Simulation summary

Formula & Symmetry & Case & Functional & Result & expt. \\
\hline
WCo$_3$PtNi$_3$ & #115 & - & MACE-MPA-0 (machine-learned potential) & G$_H$ 111.7 GPa; Hill Young's modulus E$_H$ 286.1 GPa; elastic constant C$_{11}$ 321.7 GPa; elastic constant C$_{12}$ 171.6 GPa; elastic constant C$_{13}$ 163.6 GPa; elastic constant C$_{33}$ 317.7 GPa & - \\
wurtzite GaN & #186 & +0.5% uniaxial strain along [11-20] & GFN1-xTB (tight binding) & V/N 13 A^3/atom & unstrained GaN (P63mc): volume = 11.52 Å³/atom (diffraction) \\